Calculated properties

PBEsol gives Fe₃Ni (space group Immm) (external pressure of 8 GPa) (remark: doubtful) a D(E) averaged from about 0.2 eV below to about 0.2 eV above EF of 1.191 states/eV per atom and a spin polarization around the Fermi energy of -31.11 %. Experimentally, unstrained MoNiO4 (P2/c) has a band gap of 1.7 eV (polycrystal, 295 K, optical reflectance edge). HSE06 gives wolframite-type MoNiO₄ (space group P2/c) (uniaxial [010] strain of +0.8%) a calculated band gap of 3.13 eV. HSE06 predicts that Fe₂NiSn (space group P4/mmm) (fixed Ir₂NiSn cell) has a D(E) averaged from about 0.2 eV below to about 0.2 eV above EF of 0.350 states/eV per atom, a spin polarization around the Fermi energy of -29.13 % and a largest on-site spin moment of 3.235 μ_B. r2SCAN gives As₂Ta₃ (space group P4/m) (fixed V₃As₂ cell) a D(E) averaged from about 0.4 eV below to about 0.4 eV above EF of 0.397 states/eV per atom.